{"compound": "MgCdSSe", "space_group": "Pmn21", "system": "(100) surface, 10.4 Å film", "method": "BLYP", "valence band maximum below the vacuum level [eV]": 5.78}
{"compound": "Al2NP", "space_group": "Cm", "system": "(010) surface, 3.5 Å film", "method": "DFT-LDA", "valence band maximum below the vacuum level [eV]": 6.10}
{"compound": "BaCaPb", "space_group": "P4/nmm", "system": "(101) surface, 8.9 Å film", "method": "WC", "valence band maximum below the vacuum level [eV]": 3.57}
{"compound": "lithium borocarbide (LiBC)", "space_group": "P6_3/mmc, No. 194", "system": "(11-20)-oriented surface, 5.5 Å thin film", "method": "GGA-PBEsol", "valence band maximum below the vacuum level [eV]": 4.28}
{"compound": "aluminum(III) oxide (Al2O3)", "space_group": "C2/c, No. 15", "system": "(010)-oriented surface, 11.5 Å thin film", "method": "optB86b-vdW", "valence band maximum below the vacuum level [eV]": 7.21}
{"compound": "ZrSnSe4", "space_group": "Imm2, No. 44", "system": "ultrathin sheet, number of layers: 1", "method": "HSE", "remark": "doubtful: this k-mesh is coarse for a metal", "valence band maximum below the vacuum level [eV]": 5.85}
{"compound": "CaLa2ZrO6", "space_group": "R-3, No. 148", "system": "(10-10)-oriented surface, 3.4 Å thin film", "method": "r²SCAN+D3(BJ)-ATM", "valence band maximum below the vacuum level [eV]": 4.71}
{"compound": "SrIn2SnO6", "space_group": "R-3, No. 148", "system": "(11-20)-oriented surface, 5.5 Å thin film", "method": "GGA-PBEsol", "valence band maximum below the vacuum level [eV]": 6.30}
{"compound": "Tl2ReCl2Br4", "space_group": "C2/m, No. 12", "system": "(110)-oriented surface, 11.5 Å thin film", "method": "HISS", "remark": "not the ground state", "valence band maximum below the vacuum level [eV]": 7.23}
{"compound": "CsIF", "space_group": "I4/mmm, No. 139", "system": "(110)-oriented surface, 6.2 Å thin film", "method": "HSE12", "valence band maximum below the vacuum level [eV]": 6.18}
{"compound": "MgZn2O3", "space_group": "P-3m1, No. 164", "system": "(11-20)-oriented surface, 9.0 Å thin film", "method": "HSE", "valence band maximum below the vacuum level [eV]": 5.82}
{"compound": "UAg2Tl2Se4", "space_group": "C2/m", "system": "(010) surface, 4.2 Å film", "method": "BEEF-vdW", "valence band maximum below the vacuum level [eV]": 5.19}
{"compound": "Tl2MnGeCl6", "space_group": "R-3, No. 148", "system": "(10-10)-oriented surface, 8.3 Å thin film", "method": "r²SCAN", "remark": "not the ground state", "valence band maximum below the vacuum level [eV]": 6.06}
{"compound": "RbScGeCl6", "space_group": "P312, No. 149", "system": "(11-20)-oriented surface, 10.0 Å thin film", "method": "r²SCAN", "valence band maximum below the vacuum level [eV]": 6.99}
{"compound": "SnSeTe", "space_group": "Pnma, No. 62", "system": "(010)-oriented surface, 8.0 Å thin film", "method": "GGA-PBEsol", "valence band maximum below the vacuum level [eV]": 4.94}
{"compound": "Ga3BN3P", "space_group": "P3m1, No. 156", "system": "(11-20)-oriented surface, 6.4 Å thin film", "method": "r²SCAN", "valence band maximum below the vacuum level [eV]": 5.38}
{"compound": "Ca3SeC3", "space_group": "P-6m2, No. 187", "system": "(11-20)-oriented surface, 10.1 Å thin film", "method": "HSE", "valence band maximum below the vacuum level [eV]": 3.59}
{"compound": "BeZn4S3Te2", "space_group": "R3m, No. 160", "system": "(11-20)-oriented surface, 7.9 Å thin film", "method": "HSE12s", "valence band maximum below the vacuum level [eV]": 5.91}
{"compound": "ordered Hg0.5Mg0.5Te", "space_group": "R3m, No. 160", "system": "(11-20)-oriented surface, 9.2 Å thin film", "method": "revTPSS", "valence band maximum below the vacuum level [eV]": 5.43}
{"compound": "silver aluminium diselenide (AgAlSe2)", "space_group": "P3m1, No. 156", "system": "(11-20)-oriented surface, 7.4 Å thin film", "method": "r²SCAN", "valence band maximum below the vacuum level [eV]": 5.98}
{"compound": "Ag4TeO5", "space_group": "I4/m", "system": "(001) surface, 3.9 Å film", "method": "HSE", "remark": "doubtful: this k-mesh is coarse for a metal", "valence band maximum below the vacuum level [eV]": 6.73}
{"compound": "dialuminum triselenide (Al2Se3)", "system": "thin (110)-oriented layer, thickness ≈ 7 Å, S substituted for the outermost Se", "method": "GGA-PBEsol", "valence band maximum below the vacuum level [eV]": 6.45}
{"compound": "Bi2STeI2", "system": "Br atom occupying an I lattice site (site 2 of 2) in a sheet, 1-in-12 replacement", "method": "SCAN", "remark": "doubtful", "valence band maximum below the vacuum level [eV]": 6.38}
{"compound": "Ca4GeS5", "system": "(100) film, about 9 Å thick (on the ordered crystal's own axes), with Cd for the outermost Ca", "method": "GGA-PBEsol", "valence band maximum below the vacuum level [eV]": 5.13}
{"compound": "R-diniobium pentoxide", "space_group": "C2/m, No. 12", "system": "(010)-oriented surface, 3.8 Å thin film", "lab value": "Nb2O5 (phase not stated): ionisation energy = 7.79 eV", "method": "HSE03", "valence band maximum below the vacuum level [eV]": 7.60}
{"compound": "Ga3PAs2", "space_group": "Cc", "system": "(010) surface, 17.8 Å film", "method": "HSE", "valence band maximum below the vacuum level [eV]": 5.43}
{"compound": "LiCrGe2O6", "space_group": "C2/c, No. 15", "system": "(001)-oriented surface, 5.1 Å thin film", "method": "HISS", "valence band maximum below the vacuum level [eV]": 8.05}
{"compound": "CdAlSbS", "space_group": "R3m, No. 160", "system": "(11-20)-oriented surface, 10.6 Å thin film", "method": "rev-vdW-DF2", "valence band maximum below the vacuum level [eV]": 5.29}
{"compound": "ordered PtS0.5Se1.5", "system": "ultrathin sheet", "method": "HISS", "valence band maximum below the vacuum level [eV]": 6.55}
{"compound": "CdZn2SeTe2", "space_group": "I-4m2, No. 119", "system": "(100)-oriented surface, 8.6 Å thin film", "method": "r²SCAN+D4", "valence band maximum below the vacuum level [eV]": 5.42}
{"compound": "orthorhombic Sb2Se3", "space_group": "Pnma", "system": "sheet, 1 layer", "lab value": "Sb2Se3 (orthorhombic, Pbnm setting, Pnma): ionisation energy = 5.13 eV ((100) face, XPS valence band edge and secondary electron cut-off)", "method": "HSE06@PBE", "valence band maximum below the vacuum level [eV]": 5.50}
{"compound": "KGaSe2", "space_group": "C2/c, No. 15", "system": "(001)-oriented surface, 10.7 Å thin film", "method": "HISS", "valence band maximum below the vacuum level [eV]": 6.29}